* monoclinic ZnWO4: r²SCAN+SOC volume 10.9 Å³ per atom [observed: volume = 11.07 Å³/atom (293 K, diffraction)]
* Cd2Zn2S3Se [R3m]: LDA elastic Debye temperature 261.7 K
* MoPbO2 [C2/m]: r²SCAN+rVV10 computed band gap 0.00 eV
* Fr2AgGaF6 [Fm-3m], -1.5% biaxial strain in the (111) plane: HSE03 volume 17.9 Å³ per atom
* Sc2RuPd [P4/mmm]: HSE06 density of states within about 0.2 eV of the Fermi level 0.213 states/eV per atom, mean Fermi velocity 7.028 10⁵ m/s
* MgZn3Se4 [Pm]: PBEsol+U mean electron mass 0.13 electron masses
* VFe2Ni [R-3m]: r2SCAN (remark: doubtful) net moment 1.39 μB per atom
* Ga2SiO5 [Pnnm]: r2SCAN static permittivity 8.6